DFT results

Compound	Symmetry	Case	measured	Method	Atomic volume [Å3/atom]
monoclinic La₂ScInO₆	P2₁/c, #14	-	-	DFT (r2SCAN)	13.7
rhombohedral BaB₂O₄	R3c, #161	uniaxial strain ∥ [0001]: +1%	unstrained BaB2O4 (R3c): volume = 13.87 Å³/atom (298 K, diffraction)	PET-OMat-S (machine-learned potential)	14.5
GaAl3P3As	Pm	-	-	GFN1-xTB (tight binding)	21.7
Cs2NaNbOCl5	I4mm	-	-	DFT (PBEsol)	26.2
β-NbPt₃	-	-	volume = 15.35 Å³/atom (diffraction)	SG4	15.3
CoPt7	Fm-3m	-	-	EAM (force field)	14.5
cubic MgBe₃Se₄	P4̄3m, #215	(001)-plane biaxial strain: -1.5%	-	GFN1-xTB (tight binding)	18.3
cubic ZrTa₃	Fm3̄m, #225	-	-	BEEF-vdW	19.3
orthorhombic KInS	Cmcm, #63	-	-	PET-MAD-S 1.6 (machine-learned potential)	28.7
L12 VPd₃	-	(001)-plane biaxial strain: -1%	unstrained VPd3 (I4/mmm): volume = 14.34 Å³/atom (diffraction)	AM05	13.9
LiH4PCO3	P21/c	+2.4% uniaxial strain along [010]	unstrained LiH4PCO3 (P21/c): volume = 9.95 Å³/atom (85 K, diffraction)	r2SCAN+D3(BJ)	9.7
HfIr3	Pm-3m	at 2 GPa	HfIr3 (Pm-3m) at ambient pressure: volume = 15.23 Å³/atom (diffraction)	HISS+SOC	15.0
PtAg6	R-3m	at 10 GPa	-	DFT (r2SCAN)	15.9
cinnabar (HgS)	-	-	volume = 23.55 Å³/atom (diffraction)	HSE06+D3(BJ)	23.0
rhombohedral Zr₂Mo₂CrC₅	R3m, #160	uniaxial strain ∥ [0001]: -1%	-	SevenNet-l3i5 (machine-learned potential)	11.0
monoclinic PbCd₃S₄	Pm, #6	(001)-plane biaxial strain: +2.25%	-	DFT (PBEsol)	26.7
tetragonal TaTi₅Fe₂	P4̄m2, #115	-	-	DFT (r2SCAN)	14.9
orthorhombic Li₂InNiF₈	Cmmm, #65	under 3 GPa pressure	-	PET-OMat-S (machine-learned potential)	11.1
Te2Se	R3m	-1.2% biaxial strain in the (0001) plane	-	HSE06+D3	30.2
tetragonal MnFePt₄Ga₂	P4/mmm, #123	-	-	MACE-MPA-0 (machine-learned potential)	14.8
triclinic C₄N₅Se₃	P1̄, #2	(001)-plane biaxial strain: +2%	-	rVV10	15.0
cubic CaTcF₆	Fm3̄m, #225	-	-	DFT (PBEsol)	18.0
tetragonal Ti₃HfCN₃	P4/mmm, #123	-	-	PET-OMat-S (machine-learned potential)	10.4
trigonal Al₉Y₃N₂	P3̄m1, #164	-	-	SevenNet-l3i5 (machine-learned potential)	18.5